When YRh3Si2 (P6/mmm) is calculated with DFT (LDA), the calculated band gap is 0.00 eV.
When VMoWReSe₈ (Pmm2) is calculated with SCAN, the density of states within about 0.4 eV of the Fermi level is 0.404 states/eV per atom.
When C₄H₁₀N₄Te₂ (P1̄) (4 GPa) is calculated with HSE06+D3, the calculated band gap is 2.81 eV.
When intermetallic Zr₃In₂Ga (P4/mmm) (uniaxially strained by -1.5% along [100]) is calculated with DFT-r2SCAN, the lattice constant c is 12.96 Å, the density is 7.661 g/cm³, the mean distance to the nearest neighbour is 2.997 Å, the shortest distance from Ga to its first shell of neighbours is 2.925 Å, the longest distance from Ga to its first shell of neighbours is 3.123 Å and the mean transverse strain is 0.398 %.
When MgLa3O (Pm-3m) (+2% uniaxial strain along [001], other dimensions held) is calculated with DFT-r2SCAN, the density of states within about 0.2 eV of the Fermi level is 0.736 states/eV per atom, the energy relative to the unstrained cell is 3.079 meV/atom and the uniaxial stress, positive in tension is 1.886 GPa.
We ran SCAN on intermetallic SrNiCuAu (Pm) and found that its density of states within about 0.2 eV of the Fermi level is 0.467 states/eV per atom.
We ran DFT-r2SCAN on Pb₄Sn₃Se₂Te₅ (R3m) (under biaxial strain of -0.75% in the (0001) plane) and found that its volume is 32.1 Å³/atom.
We ran DFT-r2SCAN on titanium nickel germanide (Ti₃Ni₄Ge₄) (Immm) (under biaxial strain of +1% in the (001) plane) and found that its density of states within about 0.4 eV of the Fermi level is 0.554 states/eV per atom, its energy relative to the unstrained cell is 2.512 meV/atom and its mean in-plane stress, positive in tension is 3.149 GPa.
We ran DFT-HSE06 on ZnGa2SeTe3 (P1) (P1 order with 50% unlike pairs) and found that its lattice constant a is 5.921 Å, its lattice constant b is 5.943 Å, its lattice constant c is 7.134 Å, its density is 5.406 g/cm³ and its mean distance to the nearest neighbour is 2.533 Å.
We ran TPSS on hafnium titanium vanadium nitride (HfTiV₂N₄) (Pmm2) (remark: doubtful: it includes the strain energy of another functional's geometry) and found that its energy of formation is -1.41 eV/atom.
We ran TM on intermetallic TiNb₂Ru₄Al (R3̄m) and found that its density of states within about 0.2 eV of the Fermi level is 0.358 states/eV per atom.
When gallium aluminum oxide (Ga₂Al₃O₈) (C2/m) (uniaxially strained by -1.5% along [100]) is calculated with MACE-MPA-0 (machine-learned potential), the energy relative to the unstrained cell is 1.154 meV/atom and the uniaxial stress, positive in tension is -2.440 GPa.
We ran MACE-MPA-0 (machine-learned potential) on indium aluminum antimonide (In₂AlSb₃) (Cmcm) (remark: doubtful: it relaxed to a cell whose proportions differ from the given one's by over 8%) and found that its volume is 26.8 Å³/atom.
When intermetallic TiMnPdCd (Pmmm) is calculated with DFT-PBEsol (remark: doubtful), the lattice constant a is 3.550 Å, the lattice constant b is 4.025 Å, the lattice constant c is 4.239 Å, the density is 8.819 g/cm³, the mean distance to the nearest neighbour is 2.683 Å and the shortest distance from Ti to its first shell of neighbours is 2.683 Å.
We ran PET-OMat-S (machine-learned potential) on Si₃Sb₄ (P4̄3m) and found that its lowest optical phonon at the zone centre (negative if imaginary) is 70.83 cm⁻¹.
We ran MS2 on vanadium platinum selenide (VPtSe₄) (C2/m) and found that its net moment is 0.22 μB/atom.
When SrAg₂SeTe (P3m1) is calculated with DFT-PBEsol (remark: doubtful: the gap is so narrow that the bands may be inverted), the hole mass (harmonic mean over directions) is 0.142 m_e.
When Au6In2SnSb (P-6m2) is calculated with PET-OMat-S (machine-learned potential), the lowest optical phonon at the zone centre (negative if imaginary) is -40.28 cm⁻¹.
We ran rVV10 on C₆H₁₆ClIN₂Zn (C2/c) and found that its volume is 10.5 Å³/atom. Experiment gives it a volume of 10.90 Å³/atom (100 K, diffraction).
We ran r²SCAN+rVV10 on C₁₆H₄F₆P₂Se₂ (P1̄) (remark: doubtful: the cell isn't fully relaxed) and found that its energy of formation is -0.30 eV/atom.
When CaFeSi2 (Cmcm) (at 5 GPa) is calculated with DFT-PBEsol, the longest distance from Fe to its first shell of neighbours is 2.314 Å and the change in volume is -4.705 %.
We ran DFT-r2SCAN on HfAl₃C₂N₂ (C2/m) and found that its density is 6.317 g/cm³, its mean distance to the nearest neighbour is 2.081 Å, its lattice constant a is 11.35 Å, its lattice constant b is 2.997 Å, its lattice constant c is 5.258 Å and its β of the conventional cell is 113.7 °.
When intermetallic Li₄Ag (I4/m) (with the lattice vectors of Au₄Ag) is calculated with DFT-r2SCAN, the mean distance to the nearest neighbour is 2.847 Å and the mean distance from the Li site to its 12 nearest neighbours is 2.922 Å.
When lanthanum nickel zinc oxide (La₂NiZnO₆) (R3̄) is calculated with DFT-r2SCAN (remark: doubtful), the hole mass (harmonic mean over directions) is 1.157 m_e.